In the lab, BiOF (P4/nmm) shows an optical gap of 3.67 eV (from a Tauc plot for an indirect gap, at an unstated temperature, by diffuse reflectance, on a powder). At the HSE06 level, zavaritskite (BiOF) (P4/nmm) shows a calculated E_g of 4.53 eV. At the HSE06 level, F6 Hf1 Pd1 (R3̄) shows a calculated E_g of 4.40 eV. At the r²SCAN level, Li2 O2 Pd1 (Immm) shows a calculated E_g of 1.61 eV. At the HSE06 level, Fe2 H15 La3 (R3m) shows a calculated E_g of 2.66 eV. According to DD-r2SCANH with spin-orbit coupling, Br2 Cl1 Li1 Sr1 (Pnma) has a calculated E_g of 7.67 eV. According to HSE06, Ge1 Rb2 S3 (C2/m) has a calculated E_g of 3.52 eV. At the r²SCAN level, La1 Rh1 Ti1 (P4/nmm) shows a calculated E_g of 0.00 eV. According to PBEsol, Ca1 H1 O4 P1 (Cc) has a calculated E_g of 5.43 eV. At the HSE06 level, Re3Se4Br (P21/c) shows a calculated E_g of 2.14 eV. According to HSE06, 2H delafossite AgCoO₂ has a calculated E_g of 2.76 eV. At the HSE06 level, antifluorite K₂S shows a calculated E_g of 3.31 eV. According to HSE06, Al1 O4 Sb1 (P2₁2₁2) has a calculated E_g of 4.03 eV. According to HSE06, Bi1 Cu3 Se4 Tl2 (P1̄) has a calculated E_g of 0.75 eV. According to r2SCAN+rVV10, Cs1 Sb4 Sn1 V3 (P6/mmm) has a calculated E_g of 0.00 eV. According to r²SCAN, TmPtSn (P-62m) (remark: 4f levels left out) has a calculated E_g of 0.00 eV. When ScPO4 (I41/amd) is measured, the band gap is 7.2 eV. At the DD-r2SCANH level, zircon-type ScPO4 (I41/amd) shows a calculated E_g of 8.23 eV. At the HSE06+D3 level, F18 O19 Sc16 Sn4 (P1) shows a calculated E_g of 2.44 eV. According to r²SCAN, Ca1 Ni2 Pr2 (P4/mbm) (remark: 4f levels left out) has a calculated E_g of 0.00 eV. At the r²SCAN level, Y2Ni2In (Cmmm) shows a calculated E_g of 0.00 eV. According to HSE06, C1 Cl2 Lu2 (R3̄m) has a calculated E_g of 1.70 eV. At the HSE06 level, PbZn4Sn3O12 (P1) shows a calculated E_g of 2.45 eV. Experiment gives BiOI (P4/nmm) a band gap of 1.89 eV (matlockite (PbFCl type), single crystal, indirect). At the DD-r2SCANH with spin-orbit coupling level, matlockite-type BiOI shows a calculated E_g of 2.22 eV. According to r2SCANh, Er₄Cu(C₂O₄)₂(HPO₃)₄(OH)·7H₂O (P1) (remark: 4f levels left out) has a calculated E_g of 3.23 eV. At the HSE06 level, PbTeO3 (I4mm) shows a calculated E_g of 2.83 eV. At the DD-r2SCANH with spin-orbit coupling level, Br1 N1 Th1 (P4/nmm) shows a calculated E_g of 4.14 eV. According to r²SCAN, Ru2 Si2 Sr1 (I4/mmm) has a calculated E_g of 0.00 eV. At the PBE level, Mg2Nb3Si3 (P63/mcm) shows a calculated E_g of 0.00 eV. In the lab, RbIO3 (R3m) shows an optical gap of 4.0 eV (at an unstated temperature). At the HSE06 level, RbIO3 (R3m) shows a calculated E_g of 3.97 eV. At the HSE06 level, Cd2SiO4 (Fd-3m) shows a calculated E_g of 2.88 eV. Measurements on Au1 I4 O12 Rb1 (C2) find a band gap of 2.5 eV. According to HSE06, Au1 I4 O12 Rb1 (C2) has a calculated E_g of 3.73 eV. At the HSE06 level, B1 O3 Tl3 (P6₃/m) shows a calculated E_g of 2.07 eV. According to HSE06 with spin-orbit coupling, ZnInIO6 (P42nm) has a calculated E_g of 2.46 eV.